Calculated properties

## MnCoHfSi$_2$ (No. 119)
DFT (PBEsol) results
mean atomic volume: 13 Å³/atom

## SbAlCl$_6$ (No. 12), +1% (010) biaxial strain
CHGNet 0.3.0+D3(BJ) (machine-learned potential) results
strain energy per atom: 0.270 meV/atom
average in-plane stress (tensile positive): 0.155 GPa

## PtSe$_2$O$_6$F$_2$ (No. 147)
DFT (LDA) results
remark: doubtful: it relaxed to a cell whose proportions differ from the given one's by over 8%
enthalpy of formation: -0.7 eV/atom

## CdWN$_2$ (No. 194)
DFT (LDA) results
average DOS within approximately ±0.2 eV of the Fermi level: 0.115 states/eV per atom

## CsRbO8BrCl (R3m)
DFT (PBEsol) results
E$_{onset}$ (α = 10 μm⁻¹): 4.922 eV
reflectance at 589 nm: 7.032 %
refractive index at a wavelength of 589 nm: 1.722
optical extinction coefficient at a wavelength of 589 nm: 0.000
refractive index at a wavelength of 193 nm: 2.140
optical extinction coefficient at a wavelength of 193 nm: 0.073

## Ag7Si2 (P-3m1)
hybrid DFT (HSE06) results
calculated E$_{gap}$: 0.0 eV

## In$_2$PbF$_4$ (No. 139)
DFT (LDA) results
B$_0$: 38 GPa

## Sr2YTaO6 (P21/c), at 12 GPa
DFT (PBEsol) results
remark: doubtful
harmonic average of the effective mass of holes over crystal directions: 3.545 m₀

## GaTaO$_4$ (No. 113)
r2SCAN+D3(BJ) results
remark: doubtful: it includes the strain energy of another functional's geometry
ΔE relative to the Cmmm configuration: 2.063 meV/atom

## ZrNi$_4$Zn$_2$Ge (No. 123)
AM05 results
enthalpy of formation: -0.3 eV/atom

## ordered Hf$_{0.75}$Zr$_{0.25}$S$_{1.25}$Se$_{0.75}$ (No. 156)
r2SCAN+D3(BJ) results
cell length a: 3.674 angstrom
unit-cell parameter c: 23.95 angstrom
density: 6.072 g/cc
mean nearest-neighbor separation: 2.584 angstrom

## ZrRuSi (P-62m)
MS-B86bl results
mean atomic volume: 16 Å³/atom
observed: volume 15.78 Å³/atom (diffraction)